Calculated properties

When Sn3PO4F3 (R3) (-1% biaxial strain in the (0001) plane) is calculated with DFT (PBE), the conduction-band effective mass is 0.89 m₀.
When Ge1 Sn3 Te4 (R3m) (-1.2% biaxial strain parallel to (10-10)) is calculated with PBE0 (remark: doubtful: the step to a band edge, which was taken from another method's bands, may not hold here), the theoretical min. direct gap is 0.829 eV.
When SiGe (P63/mmc) is calculated with DFT (LDA), the cell volume per atom is 17 Å³/atom.
We ran MACE-MPA-0 (machine-learned potential) on Au1 C4 Ir1 Rb4 (P-3m1) and found that its bulk elastic modulus is 36 GPa.
When Ni2AuGe (Fm-3m) is calculated with DFT (PBEsol), the cell volume per atom is 13 Å³/atom.
We ran rSCAN on TiMo2ReS8 (Imm2) (+0.5% uniaxial strain along [100]) and found that its density of electronic states g(E) within roughly 0.4 eV on either side of the Fermi level is 0.166 states/eV per atom.
When Ge2 Hf1 Si2 Ti3 (Pm) (under an applied pressure of 1.5 GPa) is calculated with DFT (LDA), the density of electronic states g(E) within roughly 0.2 eV on either side of the Fermi level is 0.276 states/eV per atom.
When Sb1 Te1 Th1 (P4/nmm) is calculated with TPSS (remark: doubtful: it includes the strain energy of another functional's geometry), the E_form is -1.1 eV/atom.
In experiments on CoFe (Pm-3m), the ordered moment is 2.9 μB (for Fe). When B2 CoFe is calculated with AM05, the density of electronic states g(E) within roughly 0.2 eV on either side of the Fermi level is 0.675 states/eV per atom, the mean Fermi speed is 3.993 10⁵ m/s, the spin polarisation in the vicinity of the Fermi level is -53.81 % and the largest local spin magnetic moment μ_spin is 2.746 μ_B.
Experimentally, CuWO4 (P-1) has an ordered moment of 0.67 μB (triclinic cuproscheelite, for Cu). We ran DFT (LDA) on triclinic copper(II) tungstate (P-1) (remark: doubtful) and found that its largest local spin magnetic moment μ_spin is 0.000 μ_B.
Experiment gives PbZrO3 (Pbam) a density of 8.3 g/cm³. We ran DFT (PBE) on PZO (P4mm) and found that its ρ is 7.683 g cm⁻³, its mean NN distance is 2.150 Å, its a-axis lattice constant is 4.163 Å, its unit cell dimension c is 4.319 Å and its d_avg (O site to first-shell neighbours) is 2.082 Å.
When Al2 Ga2 In1 N5 (Cm) is calculated with PET-OMat-S (machine-learned potential), the cell volume per atom is 12 Å³/atom.